How well do first-principles methods describe Na2CdSn (P63/mmc)?

Volume: calculated: PBEsol 26.58 Å³/atom; r2SCAN 27.2 Å³/atom; rev-vdW-DF2 27.46 Å³/atom; MACE-MPA-0 (machine-learned potential) 27.57 Å³/atom; BLYP 29.75 Å³/atom; r²SCAN+rVV10 26.69 Å³/atom; PET-OMat-S (machine-learned potential) 28.59 Å³/atom; optB86b-vdW 27.15 Å³/atom; PBE 28.28 Å³/atom | lab: 27.25 Å³/atom (diffraction)
Lattice constant c: calculated: PBEsol 10.01 Å; PBE 10.13 Å | lab: 10.111 Å (diffraction)
Lattice constant a: calculated: PBE 5.069 Å; PBEsol 4.947 Å | lab: 4.99 Å (X-ray diffraction)